Simulation summary

Ga4SnS7 [Pc], on the r2SCAN structure by r²SCAN0 → calculated band gap Eg 4.19 eV [experiment: band gap 3.1 eV]
orthorhombic In2Te3 [Imm2], based on the r²SCAN-rVV10 crystal structure by r²SCANh → calculated band gap Eg 1.05 eV [experiment: In2Te3 (defect zincblende, F-43m): band gap 1.12 eV]
rock-salt CsF [Fm-3m], structure from r2SCAN relaxation by QSGW with the vertex → calculated band gap Eg 10.03 eV [experiment: band gap 9.9 eV]
orthorhombic ZnSiN2 [Pna21], on the r2SCAN structure by CAM-B3LYP → calculated band gap Eg 8.14 eV
tetragonal Zn3As2 [P42/nmc], structure from r2SCAN relaxation by G0W0@r²SCAN → calculated band gap Eg 0.57 eV [experiment: Zn3As2 (α): band gap 0.93 eV (298 K)]
corundum-type Ta2Mg4O9 by HSEsol → calculated band gap Eg 6.01 eV
InBr [Cmcm] by vdW-DF-cx → calculated band gap Eg 0.84 eV [experiment: band gap 2.13 eV (single crystal, 2 K, wavelength-modulated absorption)]
cubic Ag3PO4 by HSE06+D3 → calculated band gap Eg 1.79 eV